DFT results

When MgZn₂S₂Se (P3m1) is calculated with PET-MAD-S 1.6 (machine-learned potential), the bulk elastic modulus is 64 GPa.

When Bi₂ScFeO₆ (R3) (+3% biaxial strain in the (11-20) plane, other dimensions held) is calculated with GGA-PBEsol, the largest atomic spin magnetic moment is 3.939 μB and the mean in-plane stress σ_∥ (positive = tensile) is 5.610 GPa.

When 10H-SiC (P3m1) (-1.2% uniaxial strain along [0001]) is calculated with GFN1-xTB (tight binding), the average volume per atom is 11 Å^3/atom. As measured, unstrained SiC (P3m1) has a volume of 10.34 Å³/atom (diffraction).

We ran AM05 on Cd₂SSe (P6₃mc) and found that its calculated E_g^dir is 0.740 eV.

When Ga8Se7S (Pm) is calculated with DFT-LDA, the ΔE_f is -0.6 eV/atom.

We ran GGA-PBEsol on MgZnSi₂O₆ (R3) and found that its calculated band gap E_g is 4.5 eV.

We ran GGA-PBEsol on Na2H3CO4F (P21/m) (-1% biaxial strain in the (010) plane) (remark: doubtful) and found that its harmonic mean of the directional hole effective masses is 5.090 mₑ.

When BaNiF4 (Cmc21) (+1.5% uniaxial strain along [100]) is calculated with GGA-PBEsol, the cell length a is 4.198 angstrom, the cell parameter along the b axis is 14.32 angstrom, the c is 5.703 angstrom, the calculated density is 5.269 g/cm3, the ⟨d_NN⟩ is 2.084 angstrom and the shortest Ba–X distance (X in the first shell) is 2.608 angstrom. In the lab, BaNiF4 (Cmc21) shows a = 4.159, b = 14.492, c = 5.808 Å (296 K, diffraction, on the paper's own axes).

We ran PET-MAD-S 1.6 (machine-learned potential) on InSc3O6 (Cm) (+2.4% biaxial strain in the (010) plane) and found that its strain energy per atom is 13.45 meV/atom and its mean in-plane stress σ_∥ (positive = tensile) is 7.074 GPa.

We ran GGA-PBE on Ti₄Si₃Ge (P2/m) (+1% biaxial strain in the (001) plane, other dimensions held) and found that its ⟨d_NN⟩ is 2.632 angstrom, its shortest Ge–X distance (X in the first shell) is 2.687 angstrom and its maximum first-shell Ge–neighbour separation r_max is 3.051 angstrom.

We ran MACE-MPA-0 (machine-learned potential) on InSn (P6₃/mmc) (+1% biaxial strain in the (11-20) plane) and found that its average volume per atom is 30 Å^3/atom.

We ran HSE06@PBE on Ba₃SrNb₂O₉ (P3̄m1) (+6.75% shear strain between [1-100] and [11-20]) and found that its calculated E_g^dir is 4.752 eV.